Calculated properties

Crystal	Space group	System	Method	Remark	Result	measured
(010)-oriented AlCu surface	P2₁/m	8.1 Å thick film	DFT (PBEsol)	doubtful	DOS near E_F (about ±0.2 eV) 0.361 states/eV per atom	-
(112̄0)-oriented Co₃ZnSi₅ surface	P3m1	7.6 Å thick film	DFT (PBE)	-	DOS near E_F (about ±0.2 eV) 0.555 states/eV per atom	-
(100)-oriented PtNiAl₂ surface	I4/mmm	8.3 Å thick film	DFT (PBEsol)	-	DOS near E_F (about ±0.2 eV) 0.367 states/eV per atom	-
Sn	-	(100) slab, ~9 Å thick, outermost Sn replaced by Al	DFT (PBEsol)	-	DOS near E_F (about ±0.2 eV) 0.509 states/eV per atom	-
(010)-oriented VWSi₄ surface	Cmmm	7.8 Å thick film	DFT (PBE)	-	DOS near E_F (about ±0.2 eV) 0.636 states/eV per atom	-
Ni₂B	I4/mcm	-	DFT (PBE)	-	DOS near E_F (about ±0.2 eV) 0.616 states/eV per atom	-
(100)-oriented TaWO₄ surface	Cmmm	3.5 Å thick film	DFT (PBE)	doubtful	DOS near E_F (about ±0.2 eV) 0.625 states/eV per atom	-
(111)-oriented NaTl-type LiCd surface	-	15.3 Å thick film	rSCAN	-	DOS near E_F (about ±0.2 eV) 0.440 states/eV per atom	-
(110)-oriented AgAl₃ surface	P2/c	14.3 Å thick film	DFT (PBE)	-	DOS near E_F (about ±0.2 eV) 0.330 states/eV per atom	-
MnP-type PdSi	Pnma	(010) surface, 3.4 Å film	DFT (PBEsol)	-	DOS near E_F (about ±0.2 eV) 0.483 states/eV per atom	-
AgIn	-	(100) film, about 7 Å thick (on the ordered crystal's own axes), with Ga for the outermost In	DFT-LDA	-	DOS near E_F (about ±0.2 eV) 0.391 states/eV per atom	-
HfTe₂	P3̄m1	-	PBE+D3(BJ)	-	DOS near E_F (about ±0.2 eV) 0.301 states/eV per atom; mean Fermi speed 5.072 10⁵ m/s	-
(100)-oriented MoSi2-type Hf₂Cu surface	I4/mmm	6.3 Å thick film	DFT (PBEsol)	-	DOS near E_F (about ±0.2 eV) 1.138 states/eV per atom	-
VP	-	(101̄0) slab, ~8 Å thick, outermost P replaced by S	WC	-	DOS near E_F (about ±0.2 eV) 0.981 states/eV per atom; spin polarization near E_F -0.08 %; highest spin moment of any atom 0.276 μB	-
(112̄0)-oriented CdNiSe₂ surface	R3m	8.2 Å thick film	DFT (PBE)	-	DOS near E_F (about ±0.2 eV) 0.767 states/eV per atom; spin polarization near E_F 11.56 %; highest spin moment of any atom 0.331 μB	-
L10 NiPt	-	-	DFT (PBEsol)	-	DOS near E_F (about ±0.2 eV) 1.506 states/eV per atom; spin polarization near E_F -55.32 %; highest spin moment of any atom 0.774 μB	Ni0.5Pt0.5 (alloy, Fm-3m): ordered moment = 0.28 μB (for Ni, magnetic diffuse neutron scattering)
(001)-oriented B1 TaC surface	-	13.3 Å thick film	DFT (PBE)	-	DOS near E_F (about ±0.2 eV) 0.277 states/eV per atom	-
C54 TiGe2	Fddd	(010) surface, 10.7 Å film	DFT (PBEsol)	-	DOS near E_F (about ±0.2 eV) 0.522 states/eV per atom	-
TaSe₂	P6₃/mmc	2D sheet, layer number N = 1	PBE+D3(BJ)	-	DOS near E_F (about ±0.2 eV) 0.805 states/eV per atom	-
(112̄0)-oriented FeCo₂ surface	P6̄m2	6.1 Å thick film	DFT (r2SCAN)	-	DOS near E_F (about ±0.2 eV) 0.748 states/eV per atom; spin polarization near E_F -66.04 %; highest spin moment of any atom 3.066 μB	-
(110)-oriented PdNiGeSi surface	Pmm2	9.3 Å thick film	DFT (PBE)	-	DOS near E_F (about ±0.2 eV) 0.271 states/eV per atom	-
hexagonal Mn₃Ga	-	-	DFT (PBEsol)	not the ground state; doubtful: the run may have ended in a false, metastable or unconverged electronic or spin state	DOS near E_F (about ±0.2 eV) 1.593 states/eV per atom; spin polarization near E_F 60.32 %; highest spin moment of any atom 1.111 μB	ordered moment = 2.4 μB (D0_19, for Mn)
(101̄0)-oriented CoCu surface	P6₃/mmc	4.3 Å thick film	DFT (PBEsol)	-	DOS near E_F (about ±0.2 eV) 0.893 states/eV per atom; spin polarization near E_F -65.49 %; highest spin moment of any atom 1.706 μB	-
Ag₂In₅	-	(001) slab, ≈7-Å-thick layer, film plane {210} in the underlying cubic frame	DFT (r2SCAN)	doubtful	DOS near E_F (about ±0.2 eV) 0.365 states/eV per atom	-